Crystal	Symmetry	experimental value	Functional	Magnetic moment [μB per atom]
Cs3TiBr6	C2/c, monoclinic	-	r²SCAN+U+rVV10	0.10
Co2MnSi	P4/mmm, tetragonal	Co2MnSi (L2_1 full Heusler, Fm-3m): saturation moment per atom 1.268 μB (4 K, neutron diffraction)	r²SCAN	1.25
monoclinic rhenium(IV) oxide	-	-	r²SCAN	0.00
Hf2FeCo2	Immm, orthorhombic	-	r²SCAN	0.00
Rb3NpS4	P2/c	-	r²SCAN+rVV10	0.00
CrRh2Ir	Ama2, orthorhombic	-	r²SCAN	0.00
Rb2CaPu3O12	C2, monoclinic	-	r²SCAN	0.00
K2MnTe2	Ibam, orthorhombic	-	r²SCAN+rVV10	0.00
Sc4CoIr2	R-3m, rhombohedral	-	r²SCAN	0.00
CaNiGe2O6	P21/c, monoclinic	-	r²SCAN+U	0.00
Pa2O2Se	P-3m1	-	r²SCAN	0.00
NiRh5Pt4	P4/mmm, tetragonal	-	r²SCAN	0.09
BaCoIrP2	I-4m2, tetragonal	-	r²SCAN	0.00
Zr3FeIr2ZnAl2	Amm2	-	r²SCAN	0.00
Y2RhSi2	C2/m, monoclinic	-	r²SCAN	0.12
RbMnPuBr6	P-31c, trigonal	-	r²SCAN+U	0.00